DFT results

At the PBE+D3(BJ) level, VReS₂Te₂ [#6] shows a density ρ of 7.636 g/cc, a mean NN distance of 2.458 Å, an a of 5.876 Å, a lattice parameter b of 3.161 Å, a c of 13.06 Å and an angle between the a and c axes of the conventional cell of 94.31 degrees. At the r2SCAN+D3(BJ) level, SrPbF₄ [#129] shows a density ρ of 6.454 g/cc and a mean NN distance of 2.324 Å. At the PBE+D3(BJ) level, NbMoSe₃Te [#156] shows a density ρ of 7.152 g/cc, a mean NN distance of 2.592 Å, an a of 3.389 Å, a c of 12.92 Å and an average distance from the Nb site to its 6 nearest neighbors of 2.669 Å. At the PBEsol level, Cr₃Ru₃P₂ [#6] shows a density ρ of 8.700 g/cc, a mean NN distance of 2.335 Å, an a of 4.834 Å, a lattice parameter b of 2.814 Å, a c of 7.312 Å and an angle between the a and c axes of the conventional cell of 90.52 degrees. According to PBE, TaNbP₂ [#187] has a density ρ of 8.729 g/cc, a mean NN distance of 2.543 Å, an a of 3.324 Å, a c of 6.675 Å and an average distance from the P site to its 6 nearest neighbors of 2.543 Å. According to PBE+D3(BJ), WSTe [#187] has a density ρ of 9.258 g/cc, a mean NN distance of 2.572 Å, an a of 3.312 Å, a c of 12.97 Å and an average distance from the W site to its 6 nearest neighbors of 2.572 Å. At the PBE level, HfSiO₄ [#216] shows a density ρ of 3.193 g/cc, a mean NN distance of 1.684 Å, an a of 8.256 Å and an average distance from the Hf site to its 4 nearest neighbors of 1.942 Å. Experimentally, HfSiO4 (tetragonal, I41/amd) has a density of 7 g/cm³ (298 K). According to PBEsol, ZrC [#186] has a density ρ of 5.396 g/cc, a mean NN distance of 2.170 Å, an a of 3.647 Å, a c of 44.12 Å and an average distance from the Zr site to its 4 nearest neighbors of 2.183 Å. As measured, ZrC (Fm-3m) has a density of 6730 kg/m³, or 6.73 g/cm³. According to PBEsol, V6O7F5 [C2] has a density ρ of 4.500 g/cc, a mean NN distance of 1.912 Å, an a of 6.452 Å, a lattice parameter b of 6.573 Å, a c of 8.921 Å and an angle between the a and c axes of the conventional cell of 90.38 degrees. According to PBE, CdZnTe₂ [#166] has a density ρ of 6.824 g/cc, a mean NN distance of 2.941 Å, an a of 4.189 Å, a c of 20.80 Å and an average distance from the Cd site to its 6 nearest neighbors of 3.051 Å. According to PBE, CoNiC₂ [#38] has a density ρ of 7.282 g/cc, a mean NN distance of 1.703 Å, an a of 2.533 Å, a lattice parameter b of 3.674 Å, a c of 6.941 Å and an avg. 1NN shell distance (Ni site) of 1.905 Å. At the PBEsol level, wurtzite MgTe shows a density ρ of 3.782 g/cc, a mean NN distance of 2.786 Å, an a of 4.559 Å, a c of 7.410 Å and an average distance from the Mg site to its 4 nearest neighbors of 2.788 Å. Measurements on MgTe (P63mc) find a density of 3.85 g/cm³ (wurtzite) and a = 4.54, c = 7.395 Å. At the LDA level, ZrSi₇C₈ [#156] shows a density ρ of 3.688 g/cc, a mean NN distance of 1.897 Å, an a of 3.106 Å, a c of 20.69 Å and an average distance from the Zr site to its 4 nearest neighbors of 2.099 Å. According to PBE, GaSc₂N₃ [#156] has a density ρ of 4.117 g/cc, a mean NN distance of 2.036 Å, an a of 3.456 Å, a c of 15.73 Å and an average distance from the Sc site to its 4 nearest neighbors of 2.088 Å. At the PBE level, CdIn [#187] shows a density ρ of 7.341 g/cc, a mean NN distance of 3.267 Å, an a of 3.267 Å, a c of 5.562 Å and a shortest In nearest-neighbor distance of 3.267 Å. According to PBE, In₂NP [#115] has a density ρ of 5.471 g/cc, a mean NN distance of 2.326 Å, an a of 3.895 Å, a c of 5.494 Å and an average distance from the In site to its 4 nearest neighbors of 2.390 Å. According to PBEsol, CdZnGa₄O₈ [#216] has a density ρ of 6.316 g/cc, a mean NN distance of 2.005 Å, an a of 8.504 Å and an average distance from the Ga site to its 6 nearest neighbors of 2.008 Å. At the PBE level, D019 La₃Al shows a density ρ of 5.954 g/cc, a mean NN distance of 3.308 Å, an a of 7.228 Å, a c of 5.470 Å and an average distance from the La site to its 12 nearest neighbors of 3.548 Å. As measured, it has a density of 5.971 g/cm³ (hexagonal, X-ray density) and a = 7.195, c = 5.503 Å (hexagonal, CdMg3 type). According to PBEsol, Al₃InP₄ [#215] (+1% (001) biaxial strain) has a density ρ of 3.049 g/cc, a mean NN distance of 2.402 Å, a shortest Al–X distance (X in the first shell) of 2.385 Å, a maximum first-shell Al–neighbour separation r_max of 2.386 Å and a strain perpendicular to the (001) plane of -1.076 %. At the PBEsol level, GaAl₄As₅ [#160] shows a density ρ of 4.020 g/cc, a mean NN distance of 2.455 Å, an a of 4.011 Å, a c of 49.11 Å and an average distance from the As site to its 4 nearest neighbors of 2.456 Å. At the PBEsol level, GeSn₃O₈ [#12] shows a density ρ of 6.713 g/cc, a mean NN distance of 1.969 Å, an a of 9.311 Å, a lattice parameter b of 6.277 Å, a c of 4.712 Å and an angle between the a and c axes of the conventional cell of 90.22 degrees. According to PBEsol, In₃GaN₄ [#156] has a density ρ of 6.746 g/cc, a mean NN distance of 2.072 Å, an a of 3.448 Å, a c of 11.24 Å and a shortest Ga nearest-neighbor distance of 1.929 Å. At the PBEsol level, Hf₂Ag [#139] shows a density ρ of 12.97 g/cc, a mean NN distance of 2.969 Å, an a of 3.174 Å, a c of 11.81 Å and an average distance from the Hf site to its 12 nearest neighbors of 3.054 Å. At the rVV10 level, Sn₂C₃ [#160] shows a density ρ of 6.108 g/cc, a mean NN distance of 1.923 Å, an a of 3.185 Å, a c of 50.76 Å and an avg. 1NN shell distance (Sn site) of 2.236 Å.